DFT results

Q: What does r²SCAN give for Mg₄Hg₃Se₃Te₄ (space group R3m, no. 160)?
A: The crystallographic density Dx is 5.481 g/cm3, the average nearest-neighbour interatomic distance is 2.706 Å, the lattice parameter a is 4.460 Å, the unit-cell parameter c is 76.29 Å and the ⟨d⟩ from the Mg site to its 4 NNs is 2.699 Å.

Task: estimate the rev-vdW-DF2 result for SnReSe₄ (space group P2/m, no. 10).
Answer: ΔHf -0.18 eV/atom

Q: What does MACE-MPA-0 (machine-learned potential) give for LaAu2GeSb (space group P4/nmm) (remark: without LO-TO splitting)?
A: The highest-frequency Γ mode without LO–TO splitting is 179 1/cm.

Q: What does r2SCAN+SOC give for CsSiN (space group P4/nmm, no. 129)?
A: The calculated lowest direct bandgap is 2.984 eV.

Task: estimate the vdW-DF2 result for HfSn2PtSe8 (space group P2/m).
Answer: V/N 28.5 Å³/atom

Q: What does r2SCAN+D3(BJ) give for C28H12F4N4O2S2 (space group P-1) (remark: doubtful: two programs disagree under rVV10)?
A: The lattice parameter a is 6.899 Å.
In experiments on C28H12F4N4O2S2 (P-1), a = 7.971, b = 11.72, c = 7.066 Å (single crystal, 298 K, single-crystal X-ray diffraction, on the paper's own axes).

Q: What does r²SCAN give for CaBePH (space group P3m1, no. 156)?
A: The bulk modulus B0 is 74 GPa.

Q: What does r2SCAN+D3(BJ) give for C4H12Br2CuN20 (space group P4nc)?
A: The bulk modulus B0 is 18 GPa.